## bixbyite-type Tm₂S₃
OFR2 results
volume per atom: 24 Å3/atom
experiment: volume 24.35 Å³/atom (diffraction)

## rhombohedral Ir₃La in R-3m, #166
DFT-PBE results
a-axis length: 5.413 Å
cell parameter along the c axis: 26.690 Å
experiment: a = 5.32, c = 26.34 Å (rhombohedral PuNi3 type, hexagonal setting, diffraction)

## cubic ZnLiN in F-43m, #216
vdW-DF-cx results
enthalpy of formation: -0.4 eV per atom
experiment: formation enthalpy -137 kJ/mol, or -0.475 eV/atom (powder, high-temperature oxide melt drop solution calorimetry)

## cubic NiO in Fm-3m, #225
BLYP results
longitudinal sound velocity: 6.50 km/s
shear wave velocity: 3.38 km/s
Debye characteristic temperature: 529 K
experiment: longitudinal speed of sound 6.58 km/s (298 K), transverse speed of sound 3.65 km/s (298 K), Debye temperature 595 K (NaCl structure, calorimetric)

## pyrite-type MnTe₂ in Pa-3, #205
DFT (LDA) results
a-axis length: 6.271 Å
experiment: a = 6.95 Å (C2 (pyrite type), diffraction)

## tetragonal AlAgTe₂ in I-42d, #122
r²SCANh results
enthalpy of formation: -0.5 eV per atom

## hexagonal ZrCl₃ in P6₃/mcm, #193
rev-vdW-DF2 results
enthalpy of formation: -1.9 eV per atom
experiment: ZrCl3 (phase not stated): formation enthalpy -171 kcal/mol, or -1.85 eV/atom (298 K)

## Na3As-type Na₃Sb
BLYP results
a-axis length: 5.417 Å
cell parameter along the c axis: 9.637 Å
experiment: a = 5.36, c = 9.5 Å (α, hexagonal)

## Pt2Al3 in P-3m1
vdW-DF-cx results
volume per atom: 16 Å3/atom

## cubic Li in Im-3m, #229
r²SCAN, at 300 K with vibrations results
volume per atom: 22 Å3/atom
experiment: volume 21.61 Å³/atom (293 K, diffraction)

## B2 CsBr
r²SCAN+D3 results
static relative permittivity: 7
experiment: static permittivity 6.38 (4.2 K)

## 1T-ZrS₂
optB86b-vdW results
computed energy band gap: 0.8 eV
experiment: band gap 1.7 eV